HISS run on Ga4P2AsSb [P2221], N substituting for P (site 1 of 2), 1 in 8 (remark: doubtful) finished: theoretical widest gap near the Fermi level = 0.700 eV
r²SCAN run on Ta6Mo [I4/mmm] finished: volume = 17.7 Å³/atom
AM05 run on cubic Ba2HfMoO6 [Fm-3m] finished: density of states within about 0.4 eV of the Fermi level = 0.495 states/eV per atom, largest spin moment on one atom = 0.003 μB
HSEsol run on rhombohedral TiTaC [R3m] finished: density of states within about 0.4 eV of the Fermi level = 0.447 states/eV per atom
GGA-PBEsol run on Pt4Sn [C2/c], neutral Sn vacancy, 30-atom cell, Pt-rich finished: formation energy = 1.58 eV
GGA-PBEsol run on tetragonal Pd4Cu5 [I4/mmm], (110)-oriented surface, slab thickness = 17.0 Å finished: work function = 4.94 eV
LDA run on orthorhombic CaAs2 [Pnma], (001)-oriented surface, slab thickness = 10.4 Å finished: work function = 3.77 eV
GGA-PBEsol run on tetragonal UIr2Si2 [P4/nmm] (remark: not the ground state) finished: volume = 16.1 Å³/atom [experimental value: volume 16.25 Å³/atom (diffraction)]